Calculated properties

We ran r2SCAN on monoclinic GaYAg2GeO6 in C2 and found that its electron effective mass m* is 0.47 m_0. We ran r2SCAN on BaAs2O6 in C2/c (remark: doubtful) and found that its hole effective mass (harmonic mean over directions) is 2.042 m_0. When monoclinic CsPF4 in C2 is calculated with LDA, the E_f is -2.71 eV per atom. When monoclinic C28H22O2S4 in P2_1/c (at p = 0.5 GPa) is calculated with SCC-DFTB+LJ (tight binding), the hole effective mass (harmonic mean over directions) is 3.427 m_0. We ran vdW-DF-C09 on KNbS2 in P-6m2 and found that its min. optical phonon freq. at Γ (imag. as negative) is 123.3 cm^-1. When tetragonal CuCo2Zr3 in P4/mmm ((001) biaxial strain, ε = -0.5%) is calculated with EAM (force field), the E_strain is 0.271 meV/atom and the mean in-plane stress σ_∥ (positive = tensile) is -0.447 GPa. When orthorhombic AlMg2Si2 in Immm (-1.6% [010] uniaxial strain) is calculated with HSE06, the calculated bandgap energy is 0.00 eV. When orthorhombic WInN3 in Pmc2_1 is calculated with PET-MAD-S 1.6 (machine-learned potential), the min. optical phonon freq. at Γ (imag. as negative) is 50.37 cm^-1. When hexagonal close-packed nickel ((10-10) biaxial strain, ε = -1%) is calculated with LDA (VWN), the magnetization M is 0.59 μB per atom. When unstrained Ni (Fm-3m) is measured, the saturation moment per atom is 0.6 μB (bulk value). We ran PET-OMat-S (machine-learned potential) on Cu3IrCd8 in Pm-3m and found that its bulk modulus B_0 is 65 GPa. We ran r2SCAN on triclinic ZrCu2Cs2Te4 in P1 and found that its average volume per atom is 35.9 Å³ per atom. When rhombohedral Fe3Pt2Co3 in R-3m is calculated with AM05, the DOS within ~0.2 eV of E_F is 1.244 states/eV per atom, the spin polarisation near the Fermi level is -76.05 % and the highest spin moment of any atom is 2.862 Bohr magnetons. When rock-salt strontium monoxide is calculated with HSE06, the calculated bandgap energy is 4.77 eV. Experiment gives it a band gap of 5.8 eV. We ran HSE06+D3 on C4H6O2S2 in P-1 (at 3 GPa) and found that its average volume per atom is 9.2 Å³ per atom. In the lab, C4H6O2S2 (P-1) at ambient pressure shows a volume of 10.92 Å³/atom (153 K, diffraction). We ran r2SCAN on TiCo4Ge3 in I4/mmm (+2.4% biaxial strain in the (001) plane, other dimensions held) and found that its magnetization M is 0.47 μB per atom. When monoclinic CaOF in C2/m ((001) biaxial strain, ε = +1.2%) is calculated with r2SCAN+rVV10 (remark: doubtful), the hole effective mass (harmonic mean over directions) is 7.626 m_0. We ran PBEsol on monoclinic NbCa2N3 in C2/c ((010) biaxial strain, ε = -3%) and found that its calculated bandgap energy is 2.02 eV. We ran MVS on hexagonal vanadium disilicide (+1% [0001] uniaxial strain) and found that its DOS within ~0.2 eV of E_F is 0.515 states/eV per atom. We ran PET-OMat-S (machine-learned potential) on Ba2HgAs2 in Cmc21 and found that its modulus of rigidity (Hill average) is 16.37 GPa, its Young's modulus (Voigt–Reuss–Hill average) is 42.22 GPa, its Hill-averaged Poisson ratio is 0.289, its polycrystalline longitudinal sound velocity is 2.994 km s⁻¹, its transverse wave speed c_T in a polycrystalline solid is 1.630 km s⁻¹ and its Debye temperature from elastic constants is 167.6 K. We ran rVV10 on orthorhombic Ge2H6O2S in Cmcm (-2.25% [010] uniaxial strain) (remark: doubtful) and found that its hole effective mass (harmonic mean over directions) is 1.184 m_0. When orthorhombic MnSnHfN in Cmcm is calculated with PET-OMat-S (machine-learned potential) (remark: doubtful: it includes the strain energy of another functional's geometry), the E_f is -0.14 eV per atom. When orthorhombic Al2Cu2PtRh in Fmm2 is calculated with BLYP, the DOS within ~0.2 eV of E_F is 0.505 states/eV per atom. We ran HLE17 on orthorhombic Pd3Ti3GeSi2 in Imm2 and found that its hole effective mass (harmonic mean over directions) is 1.041 m_0 and its median energy of optical transitions is 1.898 eV. When hexagonal CdGaZr4C2 in P-6m2 is calculated with r2SCAN, the theoretical density is 6.694 g/cm^3, the average nearest-neighbour interatomic distance is 2.498 Å, the unit-cell parameter a is 3.333 Å, the c lattice constant is 14.73 Å and the ⟨d_NN⟩ (Cd site, 12-fold coordination) is 3.271 Å.